First-principles data

| Compound | Symmetry | Functional | Result | lab value |
|---|---|---|---|---|
| monoclinic RhTiRuSe4 | Cm, #8 | DFT-r2SCAN | mean Bader charge (Rh) 0.22 e; mean Bader charge (Ti) 1.60 e; mean Bader charge (Ru) 0.38 e; mean Bader charge (Se) -0.55 e | - |
| tetragonal Y2ZrPt2 | P4/mbm, #127 | DFT-r2SCAN | bulk modulus 111 GPa | - |
| trigonal ordered Sr0.5Ca0.5MgIn | P-3m1, #164 | DFT-r2SCAN | mean Bader basin volume (Sr) 23.2 Å³; mean Bader basin volume (Ca) 15.7 Å³; mean Bader basin volume (Mg) 12.3 Å³; mean Bader basin volume (In) 55.6 Å³ | - |
| trigonal Y2GeCl2 | P-3m1, #164 | DFT-HSE06 | theoretical least direct gap 0.99 eV; theoretical band gap with spin-orbit coupling 0.40 eV | - |
| tetragonal ordered W0.4Mo0.6 | I4/mmm, #139 | DFT-r2SCAN | mean Bader charge (W) -0.09 e; mean Bader charge (Mo) 0.06 e | - |
| triclinic C6H14Cr3N2O10 | P-1, #2 | r2SCAN+U+rVV10 | electrons per atom (filled shells, N 2p) 3.4; band centre from the valence band top (filled shells, N 2p) -6.72 eV; electrons per atom (filled shells, H 1s) 0.7; band centre from the valence band top (filled shells, H 1s) -5.07 eV; electrons per atom (filled shells, Cr 3d) 3.9; band centre from the valence band top (filled shells, Cr 3d) -3.56 eV | - |
| β-CuSCN | P6_3mc, #186 | DFT-HSE06 | theoretical least direct gap 3.63 eV; theoretical band gap with spin-orbit coupling 3.18 eV | band gap = 3.6 eV; CuSCN (rhombohedral beta-CuSCN, R3m): smallest direct gap = 3.84 eV (film, UV-vis absorption) |
| orthorhombic Rb4NpPu3O12 | Immm, #71 | DFT-r2SCAN | electron density of states mass 5.5 m_e; effective density of conduction states at 300 K 3.3e+20 per cm³; distance to the next conduction band of its spin 0.00 eV; hole mass 3.9 m_e; hole density of states mass 3.9 m_e; effective density of valence states at 300 K 1.9e+20 per cm³ | - |
| trigonal Sr2CaS3 | P-3m1, #164 | DFT-HSE06 | theoretical band gap 3.4 eV | - |
| scheelite-type KTcO4 | I4_1/a, #88 | DFT-r2SCAN | quadrupole coupling size (Tc) 4.88 MHz; highest NQR line (Tc) 0.814 MHz; field gradient Vzz (O) 3.69 ×10²¹ V/m²; field gradient's asymmetry (O) 0.15; quadrupole coupling size (O) 2.28 MHz; highest NQR line (O) 0.681 MHz | - |
| orthorhombic Fr2CoSe2 | Ibam, #72 | r2SCAN+rVV10 shifted to the HSE06 gap | onset of direct absorption at 1 per μm 2.94 eV; theoretical onset above band gap 0.15 eV; onset of direct absorption at 10 per μm 3.01 eV; direct absorption at 589 nm 0.00 per μm; efficiency of an ideal solar cell 0.5 μm thick by direct absorption 5.0 % | - |
| monoclinic Ga2V3O8 | C2/c, #15 | r2SCAN+U | electron density of states mass 4.3 m_e; effective density of conduction states at 300 K 2.2e+20 per cm³; distance to the next conduction band of its spin 0.03 eV; distance to the conduction bottom of the other spin 0.75 eV; hole mass 3.6 m_e; hole density of states mass 2.3 m_e | - |
| tetragonal BaCuAsS4 | I-4, #82 | r2SCAN+rVV10 | hole mass (in the ab plane) 2.1 m_e; hole mass (along c) 1.2 m_e | - |
| tetragonal Ag2GaAsSe4 | I-4, #82 | DFT-HSE06 | theoretical band gap 1.4 eV | - |
| SrAcPd2 | Amm2 | DFT-r2SCAN | colour CIELAB (L*) 72; colour CIELAB (a*) 2; colour CIELAB (b*) -1; colour CIELAB (C*) 2 | - |
| tetragonal Zr3Ru2Au | P4/mmm, #123 | DFT-r2SCAN | states at Fermi level with spin-orbit coupling 0.57 per eV per atom | - |
| NpI2Cl3 | Imm2 | DFT-HSE06 | theoretical band gap 0.6 eV | - |
| ScMgAg3 | Cmcm | DFT-r2SCAN | interband ε2 (3 eV) 8.2; interband ε2 (5 eV) 6.0 | - |
| CsCl-type YAl | - | DFT-r2SCAN | formation energy -0.4 eV/atom | - |
| orthorhombic Y2Mn3Ge5 | Ibam, #72 | DFT-r2SCAN | magnetic moment 0.0 μB/atom | - |
| tetragonal Fe8Ni | I4/mmm, #139 | r2SCAN + spin-orbit coupling | orbital moments (spins along c, Ni) 0.060 μB; orbital moments (spins along a, Ni) 0.059 μB | - |
| Pb7TeO13 | R3m | r2SCAN + spin-orbit coupling | r2SCAN gap with the coupling 1.46 eV | - |
| triclinic Ag2PbAuCl6 | P-1, #2 | r2SCAN+rVV10 | electron mass (at 17° from [10−1]) 5.1 m_e; electron mass (at 5° from b) 8.4 m_e; electron mass (at 23° from the normal to the ab plane) 40 m_e | - |
| KTlFeCl5 | C2/c | r2SCAN+U+rVV10 | effective density of valence states at 300 K 4.7e+20 per cm³; distance to the next valence band of its spin 0.00 eV | - |